Calculated properties

Within DFT (PBEsol), Y2In2Se (#166) (remark: without LO-TO splitting) is found to have a highest zone-center phonon frequency of 202 cm-1.
Measurements on unstrained SrCuO2 (Cmcm) find a highest zone-centre phonon of 580 cm⁻¹ (single crystal, polarized far-infrared reflectivity fit). Within DFT (PBEsol), SrCuO2 (#63) (under biaxial strain of -2% in the (010) plane) (remark: without LO-TO splitting) is found to have a highest zone-center phonon frequency of 610 cm-1.
In2MnHgF6 (#225) was studied in hybrid DFT (HSE06), where its volume equals 20 Å³/atom.
Within CHGNet 0.3.0 (machine-learned potential), AgPbSeF (#129) is found to have a volume of 21 Å³/atom.
Experiment gives unstrained InSe (rhombohedral, R3m) a smallest direct gap of 1.35 eV. Within evGW@r2SCAN, gamma-InSe (under uniaxial strain of -3% in the [1-100] direction) is found to have a calculated smallest direct gap of 1.746 eV.
WC-type MoN (#187) was studied in DFT (LDA), where its lowest optical phonon at the zone centre (negative if imaginary) equals 525.7 cm⁻¹.
Within DFT (PBEsol), NbRuCu4 (#216) is found to have a Poisson's ratio (Hill average) of 0.325, a longitudinal speed of sound in a polycrystal of 5.777 km/s, a transverse speed of sound in a polycrystal of 2.945 km/s and an elastic Debye temperature of 423.9 K.
In experiments on Al0.75Ga0.25N (alloy, P63mc), the electron mobility is 26 cm²/(V s) (film, doped, 5.6e+18 carriers per cm³, 295 K, Hall mobility, Hall effect). GaAl3N4 (P-43m) was studied in PBEsol on HSE06 bands + spin-orbit coupling, where its electron mobility at 300 K (mean over directions) equals 468.9 cm²/(V s), its electron mobility at 300 K (in the strained plane, on average) equals 468.9 cm²/(V s), its electron mobility at 300 K (normal to the strained plane) equals 468.9 cm²/(V s), its hole mobility at 300 K (mean over directions) equals 30.56 cm²/(V s), its hole mobility at 300 K (in the strained plane, on average) equals 30.56 cm²/(V s) and its hole mobility at 300 K (normal to the strained plane) equals 30.56 cm²/(V s).
As measured, unstrained KAsF6 (R-3) has a volume of 14.17 Å³/atom (291 K, diffraction). KAsF6 (#148) (under uniaxial strain of -1.5% in the [0001] direction) was studied in DFT (PBEsol), where its volume equals 14 Å³/atom.
Within DFT (r2SCAN), ordered Ga0.5Al0.5P (#115) (under biaxial strain of -0.5% in the (001) plane) is found to have a strain normal to the (001) plane of 0.464 %.
Within hybrid DFT (HSE06), YRhPt (Imma) (on the lattice of LaRhPt) is found to have a density of states within about 0.2 eV of the Fermi level of 0.764 states/eV per atom.
Within hybrid DFT (HSE06), LaAu (#63) is found to have a calculated band gap of 0.0 eV.
Mg2IrCu3 (#166) was studied in hybrid DFT (HSE06), where its lowest optical phonon at the zone centre (negative if imaginary) equals 72.30 cm⁻¹.
ordered AgGa1.5Al1.5 (#155) was studied in DFT (PBEsol), where its volume equals 17 Å³/atom.
Within optB86b-vdW, TeSe2 (#5) (under uniaxial strain of +1.6% in the [010] direction) (remark: doubtful: it relaxed to a cell whose proportions differ from the given one's by over 8%; without LO-TO splitting) is found to have a highest zone-center phonon frequency of 172 cm-1.
As measured, unstrained BP (zinc blende, F-43m) has a band gap of 2.0 eV. wurtzite BP (P63mc) (-2% biaxial strain in the (0001) plane) was studied in hybrid DFT (HSE06), where its calculated band gap equals 1.5 eV.
SrPtAs2 (P2/m) was studied in hybrid DFT (HSE06) (remark: without LO-TO splitting), where its highest zone-center phonon frequency equals 235 cm-1.
Sr9Te2Se (#12) was studied in MACE-MPA-0 (machine-learned potential), where its bulk modulus equals 16 GPa.
Ca2BiCl (R-3m) was studied in PET-MAD-S 1.6 (machine-learned potential), where its lowest optical phonon at the zone centre (negative if imaginary) equals 50.60 cm⁻¹.
Within vdW-DF2, CaMoAsO6 (#149) (remark: doubtful) is found to have a formation energy of -2.2 eV/atom.
Within DFT (PBEsol), Y4AsBi2Sb (#65) is found to have a calculated band gap of 0.0 eV.
SrIn2I4 (#12) (under 4 GPa) was studied in DD-r2SCANH+SOC, where its calculated band gap equals 2.4 eV.
Within hybrid DFT (HSE06), Nb2MnVPt4 (#65) is found to have a formation energy of -0.7 eV/atom.
Within PET-OMAD-S (machine-learned potential), In6N3PAs2 (#157) is found to have a volume of 21 Å³/atom.